First-principles data

We ran hybrid DFT (HSE06) on trigonal In4Te4SeS (space group P3m1) and found that its computed band gap is 1.30 eV. We ran hybrid DFT (HSE06) on trigonal Bi2Br3Cl3 (space group P-31m) and found that its computed band gap is 3.65 eV. When triclinic S3O8 (space group P1) is calculated with hybrid DFT (HSE06), the computed band gap is 4.76 eV. When CaCu5-type LaCu5 is calculated with DFT (r2SCAN), the computed band gap is 0.00 eV. Measurements on it find a band gap of 0 eV (Haucke compound, a metal, no gap). When cubic Ag4I3Cl (space group Pm-3m) is calculated with hybrid DFT (HSE06), the computed band gap is 1.32 eV. When tetragonal zinc cyanamide (ZnCN2) (space group P4_2/mmc) is calculated with hybrid DFT (HSE06), the computed band gap is 3.42 eV. Measurements on ZnCN2 (I-42d) find a band gap of 4.32 eV (indirect gap). When trigonal NaSnTa2S4 (space group P3m1) is calculated with DFT (r2SCAN), the computed band gap is 0.00 eV. We ran r2SCAN+D4 on rhombohedral GaNbCl6 (space group R-3) and found that its computed band gap is 1.53 eV. We ran DFT (PBE) on trigonal Y2NH2 (space group P-3m1) and found that its computed band gap is 0.00 eV. When tetragonal LiTaH4 (space group I4_1/amd) is calculated with DFT (r2SCAN), the computed band gap is 0.00 eV. We ran hybrid DFT (HSE06) on LuBO3 (space group R3) and found that its computed band gap is 5.95 eV. When monoclinic rhodium(III) bromide (RhBr3) (space group C2/m) is calculated with hybrid DFT (HSE06), the computed band gap is 2.51 eV. We ran DD-r2SCANH with spin-orbit coupling on tetragonal NaIF4 (space group I4/mcm) and found that its computed band gap is 6.55 eV. We ran hybrid DFT (HSE06) on hexagonal lithium hydride (LiH) (space group P6_3/mmc) and found that its computed band gap is 5.34 eV. We ran hybrid DFT (HSE06) on monoclinic Zn2(TeO3)Cl2 (space group P2_1/m) and found that its computed band gap is 4.14 eV. We ran G0W0 with spin-orbit coupling on Li2CdGeO4 (space group I-42m) and found that its computed band gap is 4.72 eV. When cubic sodium magnesium hydride (NaMgH3) (space group Pm-3m) is calculated with DFT (r2SCAN), the computed band gap is 3.39 eV. When hexagonal strontium oxide (SrO) (space group P6_3/mmc) is calculated with hybrid DFT (HSE06), the computed band gap is 4.55 eV. Measurements on SrO (Fm-3m) find a band gap of 5.8 eV. When rhombohedral CuPaCl6 (space group R3) is calculated with hybrid DFT (HSE06), the computed band gap is 2.43 eV. We ran hybrid DFT (HSE06) on rhombohedral CoScO3 (space group R3c) and found that its computed band gap is 3.50 eV. We ran hybrid DFT (HSE06) on monoclinic SrGeSeS (space group P2_1) and found that its computed band gap is 2.23 eV. When orthorhombic Zn2TiON2 (space group Cmc2_1) is calculated with hybrid DFT (HSE06), the computed band gap is 3.37 eV. When orthorhombic BaZrB2O6 (space group Pmn2_1) is calculated with DFT (r2SCAN), the computed band gap is 4.83 eV. When trigonal Li2BaSrN2 (space group P-3m1) is calculated with hybrid DFT (HSE06), the computed band gap is 1.65 eV.